{"formula": "GaInSe3", "sg": "#12", "xc": "DFT-PBEsol", "volume [Å³ per atom]": 27.3}
{"formula": "CaB2SnO6", "sg": "R-3", "case": "at 12 GPa", "xc": "PET-OMat-S (machine-learned potential)", "volume [Å³ per atom]": 10.4, "observed": "CaB2SnO6 (R-3) at ambient pressure: volume 10.96 Å³/atom (diffraction)"}
{"formula": "MnZr2As2", "sg": "#194", "xc": "DFT-PBE", "volume [Å³ per atom]": 17.7}
{"formula": "FeLiP", "sg": "#129", "xc": "PET-MAD-S 1.6 (machine-learned potential)", "volume [Å³ per atom]": 13.2}